DFT results

| Compound | Space group | System | measured | Method | Remark | Result |
|---|---|---|---|---|---|---|
| Li$_{2}$Si$_{2}$O$_{5}$ | Ccc2 | +1% (001) biaxial strain | - | GGA-PBEsol | - | theoretical band gap 5.15 eV |
| ordered PbS$_{0.5}$Se$_{0.5}$ | P4/nmm | -2.4% strain along [001], no Poisson relaxation | unstrained PbS0.5Se0.5 (alloy, Fm-3m): band gap 0.33 eV (300 K) | r²SCAN | - | theoretical band gap 0.56 eV |
| NbFeBa$_{2}$O$_{6}$ | P4/mmm | alternating spin-up and spin-down (001) planes | - | r²SCAN | doubtful: it includes the strain energy of another functional's geometry | energy relative to the ferromagnetic start 2.48 meV per Fe atom |
| Al$_{2}$Y$_{3}$BN$_{6}$ | P3m1 | - | - | r²SCAN | - | volume 13.6 Å³ per atom |
| BiCl$_{3}$ | - | nanosheet | - | GGA-PBEsol | - | ionization potential 7.68 eV |
| chalcopyrite MgSiP$_{2}$ | - | - | volume 20.65 Å³/atom (diffraction) | GGA-PBE | - | volume 21.2 Å³ per atom |
| CrCl$_{3}$ | - | nanosheet, +3% in-plane biaxial strain | - | DFT-LDA | - | electron affinity 4.96 eV |
| AlLa$_{5}$O$_{9}$ | R3 | - | - | rSCAN | - | hole mass (harmonic mean over directions) 4.870 m_e |
| Mg5Zn2O7 | C2/m | - | - | MACE-MPA-0+D3(BJ) (machine-learned potential) | without LO-TO splitting | top optical phonon 573 cm⁻¹ |
| 1T-TiLiS$_{2}$ | - | - | volume 16.03 Å³/atom (diffraction) | PET-OMat-S (machine-learned potential) | - | volume 15.9 Å³ per atom |
| 4H-Ge | P63/mmc | - | Ge (diamond, Fd-3m): highest zone-centre phonon 300.6 cm⁻¹ (Raman) | DFT-LDA | without LO-TO splitting | top optical phonon 290 cm⁻¹ |
| SrFeCO2 | P4/mmm | no spin | - | MS2 | doubtful: it includes the strain energy of another functional's geometry | energy relative to the ferromagnetic start -89.23 meV per Fe atom |
| Ga$_{2}$CS | R3m | +2% strain along [0001], no Poisson relaxation | - | HSE06@PBE | - | theoretical band gap 1.69 eV |
| Pb$_{2}$Hf$_{3}$Ca$_{3}$C$_{2}$ | P$\bar{4}$m2 | - | - | r²SCAN | - | density 8.649 g/cm³; mean distance to the nearest neighbour 2.510 Å; lattice constant a 4.720 Å; lattice constant c 9.430 Å; mean distance from the Pb site to its 12 nearest neighbours 3.337 Å |
| NiCrLa$_{2}$O$_{6}$ | R$\bar{3}$ | - | - | PBE+U | - | energy of formation -2.85 eV per atom |
| ZrTi7Si8 | Pmmm | - | - | GGA-PBEsol | - | longest distance from Si to its first shell of neighbours 2.849 Å |
| PbHgS$_{2}$ | P$\bar{6}$m2 | - | - | PET-OMAD-S (machine-learned potential) | doubtful: it includes the strain energy of another functional's geometry | energy of formation -0.13 eV per atom |
| alpha-Bi$_{2}$O$_{3}$ | - | +1.5% (010) biaxial strain | Bi2O3 (monoclinic alpha, P21/c): a = 5.849, b = 8.166, c = 7.51 Å (P21/c setting, on the paper's own axes); unstrained Bi2O3 (α (bismite), P21/c): density 9.371 g/cm³ (298 K, X-ray density) | r²SCAN | - | lattice constant a 5.969 Å; lattice constant b 8.053 Å; lattice constant c 7.610 Å; density 9.177 g/cm³; mean distance to the nearest neighbour 2.157 Å; shortest distance from O to its first shell of neighbours 2.135 Å |
| ordered Cd$_{0.2}$Zn$_{0.8}$S$_{0.2}$Se$_{0.8}$ | Imm2 | - | - | GGA-PBEsol | - | mean electron mass 0.10 electron masses |
| GaP | P$\bar{6}$m2 | - | GaP (F-43m): Debye temperature 446 K (300 K) | GFN1-xTB (tight binding) | - | elastic Debye temperature 286.8 K |
| L10 PdZn | P4/mmm | - | volume 14.06 Å³/atom (diffraction) | GGA-PBEsol | - | volume 13.7 Å³ per atom |
| MgCdF4 | Cmmm | -1.5% biaxial strain in the (010) plane | - | HSE | - | theoretical smallest direct gap 6.731 eV |
| ordered Ta$_{0.5}$Nb$_{0.5}$Ge | R$\bar{3}$m | - | - | GGA-PBE | - | energy of formation 0.01 eV per atom |
| ZrCu$_{2}$P$_{2}$ | P$\bar{3}$m1 | [0001] axis strained uniaxially by -2.4% | - | GGA-PBE | - | density of states within about 0.2 eV of the Fermi level 0.130 states/eV per atom |